{"formula": "ordered Sn0.25Ge0.75Te", "sg": "#6", "xc": "rev-vdW-DF2", "density [g/cm³]": 6.047, "mean distance to the nearest neighbour [Å]": 2.814, "lattice constant a [Å]": 4.576, "lattice constant b [Å]": 4.267, "lattice constant c [Å]": 11.91, "β of the conventional cell [°]": 91.10}
{"formula": "Bi2Te3 (bismuth telluride)", "sg": "#166", "xc": "PET-OMAD-S+D3(BJ) (machine-learned potential)", "lowest optical phonon at the zone centre (negative if imaginary) [cm⁻¹]": 45.63}
{"formula": "Zn3Hg2CdO6", "sg": "#8", "xc": "PBEsol", "volume [Å³ per atom]": 14}
{"formula": "ZrHfCd2O6", "sg": "#123", "case": "under 10 GPa", "xc": "HSE06", "theoretical smallest direct gap [eV]": 0.843}
{"formula": "PTaO4", "sg": "Cmmm", "xc": "PBEsol", "lowest optical phonon at the zone centre (negative if imaginary) [cm⁻¹]": 124.5}
{"formula": "Pt2NCl", "sg": "#115", "case": "-0.8% isotropic strain within the (001) plane", "xc": "PET-OMat-S (machine-learned potential)", "energy relative to the unstrained cell [meV/atom]": 0.836, "mean in-plane stress, positive in tension [GPa]": -1.074}
{"formula": "WZr3HfC5", "sg": "#160", "case": "-1.5% [11-20] uniaxial strain", "xc": "PET-OMAD-S (machine-learned potential)", "energy relative to the unstrained cell [meV/atom]": 3.342, "uniaxial stress, positive in tension [GPa]": -5.984}
{"formula": "α-cristobalite SiO2", "sg": "P41212", "measured": "Poisson's ratio = -0.166 (low cristobalite)", "xc": "PBE", "remark": "doubtful", "Poisson's ratio (Hill average)": -0.195}
{"formula": "PbSn2Si", "sg": "#115", "xc": "LDA", "elastic constant C33 [GPa]": 76.62, "elastic constant C44 [GPa]": 33.94, "Poisson's ratio (Hill average)": 0.264, "longitudinal speed of sound in a polycrystal [km/s]": 3.646, "transverse speed of sound in a polycrystal [km/s]": 2.065, "elastic Debye temperature [K]": 219.8}
{"formula": "ordered Sn0.2Ge0.4Si0.4", "sg": "#8", "xc": "GFN1-xTB (tight binding)", "shear modulus (Hill average) [GPa]": 32.07, "Young's modulus (Hill average) [GPa]": 84.02, "Poisson's ratio (Hill average)": 0.310, "Vickers hardness (empirical estimate) [GPa]": 4.842, "longitudinal speed of sound in a polycrystal [km/s]": 5.194, "transverse speed of sound in a polycrystal [km/s]": 2.726}
{"formula": "Hg3K2Si2S8", "sg": "#5", "case": "fixed K2Hg3Ge2S8 cell", "xc": "r2SCAN+D3(BJ)", "mean electron effective mass [electron masses]": 0.44}
{"formula": "ordered In0.5Ga0.5Sb", "sg": "#156", "case": "+3.6% [1-100]/[0001] shear strain", "xc": "PBEsol", "mean distance to the nearest neighbour [Å]": 2.710, "shortest distance from Ga to its first shell of neighbours [Å]": 2.662, "longest distance from Ga to its first shell of neighbours [Å]": 2.710}
{"formula": "La2FeAlO6", "sg": "P4/mmm", "case": "at 5 GPa", "xc": "PBE", "density of states within about 0.2 eV of the Fermi level [states/eV per atom]": 0.264, "spin polarisation near the Fermi level [%]": -57.07}
{"formula": "InSb (indium antimonide)", "measured": "shear modulus = 22.1 GPa (isotropic average of measured elastic constants), Young's modulus = 61.9 GPa (zincblende, isotropic polycrystal average), C11 = 64.72 GPa (single crystal, 300 K), C12 = 36.7 GPa (ZnS type, single crystal, adiabatic), C44 = 31.32 GPa, Poisson's ratio = 0.27 (sphalerite)", "xc": "MACE-MPA-0+D3(BJ) (machine-learned potential)", "shear modulus (Hill average) [GPa]": 16.92, "Young's modulus (Hill average) [GPa]": 45.09, "elastic constant C11 [GPa]": 56.50, "elastic constant C12 [GPa]": 39.05, "elastic constant C44 [GPa]": 26.30, "Poisson's ratio (Hill average)": 0.333}
{"formula": "TaSiC2", "sg": "#156", "case": "-2.4% isotropic strain within the (0001) plane", "xc": "PET-OMat-S (machine-learned potential)", "volume [Å³ per atom]": 12}
{"formula": "PbBr2 (lead bromide)", "sg": "#136", "case": "+1% isotropic strain within the (001) plane", "xc": "PBEsol", "remark": "without LO-TO splitting", "highest zone-center phonon frequency [cm⁻¹]": 147}
{"formula": "Cu3Au-type Pt3Mn", "measured": "ordered moment = 3.6 μB (Cu3Au type, for Mn, 77 K, neutron diffraction and magnetization)", "xc": "TPSS", "density of states within about 0.2 eV of the Fermi level [states/eV per atom]": 0.760, "mean Fermi velocity [10⁵ m/s]": 4.170, "spin polarisation near the Fermi level [%]": 21.38, "largest spin moment on one atom [μB]": 3.811}
{"formula": "PbVCs2I6", "sg": "#225", "xc": "revPBE", "volume [Å³ per atom]": 46}
{"formula": "Fe3TeO6", "sg": "#148", "xc": "CHGNet 0.3.0 (machine-learned potential)", "remark": "not the ground state; doubtful: it relaxed to a cell whose proportions differ from the given one's by over 8%", "shear modulus (Hill average) [GPa]": 25.53, "Young's modulus (Hill average) [GPa]": 70.96, "elastic constant C11 [GPa]": 145.4, "elastic constant C12 [GPa]": 88.57, "elastic constant C13 [GPa]": 90.55, "elastic constant C33 [GPa]": 133.6}
{"formula": "InGaAlP3", "sg": "P3m1", "xc": "PBE", "formation energy [eV per atom]": -0.4}
{"formula": "moissanite-6H (silicon carbide)", "case": "P63mc before relaxation", "measured": "volume = 10.36 Å³/atom (6-layer polytype, diffraction)", "xc": "non-SCC DFTB (tight binding)", "volume [Å³ per atom]": 11}
{"formula": "WCrO6", "sg": "P4/mmm", "case": "at 3 GPa", "xc": "PBE", "remark": "doubtful", "density of states at the Fermi level [states/eV per atom]": 0.616}
{"formula": "CdBiO2Cl", "case": "sheet", "xc": "WC", "ionization potential [eV]": 6.7}
{"formula": "In4PAs3", "sg": "R3m", "xc": "PET-OMat-S+D3(BJ) (machine-learned potential)", "remark": "without LO-TO splitting", "highest zone-center phonon frequency [cm⁻¹]": 306}